First-principles data

compound; symmetry; case; theory; remark; result; lab value
Ta4GaB; Cmcm; -; r²SCAN; -; "shear modulus μ 104 GPa; E-modulus 269 GPa"; -
MgSb2(PO4)2(OH)2; P1; (1-11) surface; r²SCAN; may be polar; surface energy per unit area 0.6 J/m2; -
PdLi3; Fm-3m; (311) slab; r²SCAN; perhaps lowered by a distortion; surface energy per unit area 0.7 J/m2; -
Sn(SCN)F; Pnma; -; rev-vdW-DF2; -; total magnetic moment per atom 0.0 Bohr magnetons per atom; -
Hg2MgSe2S; Cmc21; -; r²SCAN+rVV10; -; calculated energy gap 0.8 eV; -
Al16Ni7SrO32; C2; -; r²SCAN+U; -; total magnetic moment per atom 0.0 Bohr magnetons per atom; -
delafossite GaAgO2; R-3m; -; HSE; -; "calculated lowest direct bandgap 3.42 eV; calculated energy gap including spin-orbit interaction 2.01 eV"; "band gap 2.5 eV (3-layer polytype, powder, diffuse reflectance); GaAgO2 (Pna21): band gap 2.2 eV (powder)"
columbite Nb2MgO6; -; -; HSE; -; calculated energy gap 5.2 eV; optical gap 4.2 eV (single crystal, 15 K, optical absorption edge)